Compound, Space group, Case, Functional, Remark, Result, measured
ReSTe, F-43m, -, DFT-r2SCAN, doubtful: it includes the strain energy of another functional's geometry, ΔE_f -0.47 eV per atom, -
monoclinic HfO2(010) surface, "P2_1/c, no. 14", 5.2 Å thick film, DFT-PBE, -, average nearest-neighbor distance 1.981 angstrom; film thickness measured between the outermost atomic centers 4.148 angstrom; shortest interatomic contact 1.935 angstrom, -
Ti3Nb3Bi2(10-10) surface, "R32, no. 155", 6.5 Å thick film, DFT-r2SCAN, -, workfunction 3.67 eV, -
HfSnO4(110) surface, "I4_1md, no. 109", 9.6 Å thick film, DFT-r2SCAN, -, IP 8.16 eV, -
B2 NiAl, Pm-3m, "(110) surface, 4.0 Å film", DFT-PBE, doubtful: it includes the strain energy of another functional's geometry, surface energy γ 1.80 J/m^2, -
Sn5Ge3Si2, "Cm, no. 8", "Al substituting for Ge (Al_Ge) (next to 2 Si and 2 Sn), with 16.7% aluminum", DFT-PBE, -, lattice parameter a 14.42 angstrom; unit-cell edge length b 4.294 angstrom; c lattice constant 10.69 angstrom; average nearest-neighbor distance at the 4-coordinate dopant site 2.597 angstrom; ΔV_atom/V_atom 0.015 %, -
Ba2SiGeO6, "P2_1, no. 4", -, r²SCAN0, doubtful: it includes the strain energy of another functional's geometry, mixing energy relative to BaGeO3 and BaSiO3 in the P212121 structure 4.091 meV atom⁻¹, -
ZrTi2NbN4(11-20) surface, "R3m, no. 160", 7.7 Å thick film, DFT-r2SCAN, -, workfunction 3.02 eV, -
ZnSnO3, C2/m, "(100) surface, 19.0 Å film", PET-MAD-S 1.6 (machine-learned potential), -, surface energy γ 0.75 J/m^2, -
SrZrGaSb(010) surface, "Amm2, no. 38", 6.3 Å thick film, DFT-PBE, -, workfunction 3.32 eV, -
CdO, "Fm-3m, no. 225", -, DFT-PBE, -, ΔE_f -1.02 eV per atom, formation enthalpy -258.2 kJ/mol (monteponite)
Hg2SSe, "P-4m2, no. 115", -, DFT-r2SCAN, -, computed E_LUMO − E_HOMO 0.000 eV, -
rhombohedral Sb(11-20) surface, -, 10.9 Å thick film, PET-OMAD-S (machine-learned potential), -, surface energy γ 0.55 J/m^2, -
RuNi, -, "(110) film, about 9 Å thick ({100} on the underlying cubic axes), with Al for the outermost Ru", revPBE, -, density of electronic states g(E) within roughly 0.2 eV on either side of the Fermi level 1.027 states/eV per atom, -
PbMgSeTe, "R3m, no. 160", -, DFT-HSE06, -, computed lowest direct bandgap 1.432 eV, -
Sn3SSe5, Cm, "sheet, 2 layers", PBE+D3(BJ), -, computed lowest direct bandgap 0.667 eV, "bulk Sn3SSe5 (alloy, P-3m1): optical gap 1.41 eV (300 K, piezoreflectance)"
perovskite MgGeO3(100) surface, "Pnma, no. 62", 10.3 Å thick film, HSE06@PBE, -, conduction band minimum below the vacuum level 3.97 eV, -
HfPtSi, Pnma, "(010) surface, 7.7 Å film", SevenNet-l3i5 (machine-learned potential), -, surface energy γ 1.75 J/m^2, -
SnGe2STe2(010) surface, "Cm, no. 8", 8.4 Å thick film, HSE06@PBE, -, conduction band minimum below the vacuum level 3.81 eV, -
TaWMo2S8, "P3m1, no. 156", "neutral Ta-on-Mo antisite defect (Ta_Mo) (site 1 of 2), 36 atoms per supercell, pure elements as reference", optB88-vdW, doubtful: it includes the strain energy of another functional's geometry, E_form -0.63 eV, -
ZrTiGe2Si2, C2, "(100) surface, 6.6 Å film", DFT-r2SCAN, -, surface energy γ 1.58 J/m^2, -
TeSe(110) surface, "P4/mmm, no. 123", 8.6 Å thick film, PET-OMat-S (machine-learned potential), -, surface energy γ 0.04 J/m^2, -
InAl2GaAs3Sb(010) surface, "Cm, no. 8", 10.4 Å thick film, DFT (LDA), -, conduction band minimum below the vacuum level 4.30 eV, -
Co2AsSb(010) surface, "Cm, no. 8", 11.0 Å thick film, DFT (LDA), -, density of electronic states g(E) within roughly 0.2 eV on either side of the Fermi level 0.755 states/eV per atom, -
FeN, -, "(110) film, ca. 9 Å thick, outermost iron exchanged for nickel", DFT-r2SCAN, -, workfunction 4.96 eV, -
NbMoSe4, Cm, "neutral Se-on-Mo antisite, 36-atom cell", PBE+D3(BJ), doubtful, density of electronic states g(E) within roughly 0.4 eV on either side of the Fermi level 0.413 states/eV per atom, -
GeSiN2O, "Cm, no. 8", "neutral vacant Ge site (Va_Ge), 30-atom host supercell", DFT (LDA), -, computed largest spacing between adjacent energy levels near the Fermi level 2.841 eV; computed E_LUMO − E_HOMO 0.045 eV, -
FeNiF4(010) surface, "Cmmm, no. 65", 10.1 Å thick film, DFT-PBEsol, -, workfunction 5.33 eV, -
Ti2Pt2GeSi, "R3m, no. 160", -, DFT-PBEsol, -, atomic volume 16.9 Å³/atom, -
TaMo3S6Se2, "Pm, no. 6", "neutral Mo self-interstitial (Mo_i), 24-atom host supercell", r²SCAN+D3(BJ)-ATM+SOC, "doubtful: the cells may differ in a second way, such as a distortion that only some of them made, so their differences needn't come from the stated change", density of electronic states g(E) within roughly 0.4 eV on either side of the Fermi level 0.201 states/eV per atom, -
HfMoCO, P3m1, "Nb substituting for Hf, 25% Nb", DFT-r2SCAN, -, density of electronic states g(E) within roughly 0.4 eV on either side of the Fermi level 0.361 states/eV per atom, -
Cd2SeTe, "R3m, no. 160", -, optB88-vdW, doubtful: it includes the strain energy of another functional's geometry, ΔE_f -0.47 eV per atom, -